| compound | space group | system | theory | remark | result | measured |
|---|---|---|---|---|---|---|
| C28H24N2O4S4 | P-1 | at 0.5 GPa | HSEsol | - | calculated minimum vertical band gap 1.864 eV | - |
| BaHSeBr | P6$_3$mc | - | N12 | - | compression modulus 15 GPa | - |
| AgAu$_3$Hg$_4$S$_4$ | P$\bar{1}$ | (100)-plane biaxial strain: +3% | HSE06 | - | calculated bandgap 1.88 eV | - |
| MgMoF6 | P-31c | -0.8% biaxial strain in the (0001) plane | HSE06 | - | maximum site-projected spin moment 1.294 Bohr magnetons; E$_{strained}$ − E$_{unstrained}$ 0.283 meV per atom; half-trace of the in-plane stress tensor (compression negative) -0.430 GPa | - |
| TaS$_2$ | R$\bar{3}$m | uniaxial strain ∥ [11$\bar{2}$0]: +3.6%, transverse dimensions constant | r²SCAN+D3(BJ) | - | density of electronic states g(E) within roughly 0.2 eV on either side of the Fermi level 0.548 states/eV per atom; E$_{strained}$ − E$_{unstrained}$ 12.19 meV per atom; σ (uniaxial, tension positive) 5.476 GPa | - |
| CsKPdSi$_2$ | P$\bar{6}$m2 | - | HSE12 | doubtful | directionally averaged hole effective mass (harmonic mean) 0.562 m0 | - |
| alpha-CF4 | C2/c | - | PBEsol+D3(BJ) | doubtful | directionally averaged hole effective mass (harmonic mean) 7.916 m0 | - |
| Mg$_2$TiS$_4$ | P$\bar{3}$m1 | - | PBEsol | - | Debye temperature from elastic constants 334.1 K | - |
| FeCoPt$_5$ | R3m | - | PBEsol | - | density of electronic states g(E) within roughly 0.2 eV on either side of the Fermi level 1.014 states/eV per atom; spin polarisation near the Fermi level -22.17 %; maximum site-projected spin moment 2.918 Bohr magnetons | - |
| Ca$_2$Au$_3$Ga | R$\bar{3}$m | - | HSE06 | - | formation energy from the elements -0.61 eV/atom | - |
| Sn$_3$Ge$_2$Si$_3$ | P3m1 | - | PBEsol | - | atomic volume 25.7 Å^3/atom | - |
| V$_3$N | P$\bar{6}$m2 | in the unit cell of Mn$_3$N | PBEsol | - | mean nearest-neighbor separation 2.051 Å; d$_{avg}$ (V site to first-shell neighbours) 2.303 Å | - |
| SnTe$_2$ | P6$_3$mc | -3% biaxial strain parallel to (0001), zero out-of-plane strain | rev-vdW-DF2 | - | calculated bandgap 0.00 eV | - |
| CdB$_2$O$_4$ | I4/m | in the unit cell of MgB$_2$O$_4$ | r²SCAN0 | - | calculated minimum vertical band gap 6.631 eV | - |
| In3P2Sb | I4/mmm | at 3 GPa | PBEsol | - | atomic volume 22.0 Å^3/atom | - |
| Cu$_2$CdSiS$_2$Se$_2$ | C2 | strained +0.75% in shear between [100] and [010] | PBEsol | - | calculated minimum vertical band gap 0.673 eV | - |
| K$_3$Rb$_3$H$_4$F$_2$ | C2 | - | PBEsol | - | lowest q = 0 optical phonon frequency ν$_{opt}$ (minus sign if imaginary) 62.12 cm^-1; average high-frequency dielectric constant 2.603; zero-frequency electronic refractive index (directional average) 1.613 | - |
| Mo6Co7 | R-3m | - | PET-OMat-S (machine-learned potential) | - | atomic volume 12.6 Å^3/atom | volume = 12.90 Å³/atom (diffraction) |
| Si$_2$CP$_4$ | Aea2 | strained +3.6% in shear between [010] and [100] | optB88-vdW | - | density of electronic states g(E) within roughly 0.4 eV on either side of the Fermi level 0.135 states/eV per atom; E$_{strained}$ − E$_{unstrained}$ 0.297 meV per atom; shear stress 0.127 GPa | - |
| Ni$_8$CuRhAl$_{10}$ | I4/mmm | - | BEEF-vdW | - | density of electronic states g(E) within roughly 0.4 eV on either side of the Fermi level 0.419 states/eV per atom | - |
| GeIn2S4 | C2/m | - | PBEsol | - | atomic volume 21.8 Å^3/atom | - |
| Co2Ag2Ru | I4mm | - | PET-OMat-S (machine-learned potential) | - | G$_{VRH}$ 53.21 GPa; Hill Young's modulus E$_H$ 141.8 GPa; C$_{11}$ 254.0 GPa; C$_{12}$ 75.49 GPa; C$_{13}$ 111.8 GPa; C$_{33}$ 171.5 GPa | - |
| MgPdGa | P2$_1$/c | - | r²SCAN | - | mean distance between the magnesium site and the 13 closest atoms 3.034 Å | - |
| Ni$_7$SnAl$_4$ | P$\bar{3}$m1 | - | SevenNet-l3i5 (machine-learned potential) | - | formation energy from the elements -0.43 eV/atom | - |
| YGaI$_2$Cl$_2$ | P$\bar{1}$ | - | DD-r²SCANH | - | calculated minimum vertical band gap 3.402 eV | - |
| MnCo$_3$ | R$\bar{3}$m | - | BEEF-vdW | - | magnetic moment 1.99 μ_B/atom | Co0.75Mn0.25 (alloy, Fm-3m): saturation moment per atom = 0.5 μB (magnetisation) |
| In3AsS3 | P21/m | - | PBEsol | - | Debye temperature from elastic constants 261.9 K | - |
| ScGa$_3$C$_3$ | P6$_3$/mmc | - | r²SCAN+rVV10 | - | formation energy from the elements -0.07 eV/atom | - |
| MgCu$_2$TiSe$_4$ | I$\bar{4}$ | - | PBEsol | - | formation energy from the elements -0.68 eV/atom | - |
| In3GaTeS3 | Pm | - | r²SCAN | - | m$_e$* 0.37 m0 | - |
| Sr2UCu2S5 | C2/m | +3% uniaxial strain along [001], other dimensions held | LDA | - | maximum site-projected spin moment 1.734 Bohr magnetons | - |
| Pb$_2$SnBeTe$_4$ | C2/m | - | SevenNet-l3i5 (machine-learned potential) | - | atomic volume 31.2 Å^3/atom | - |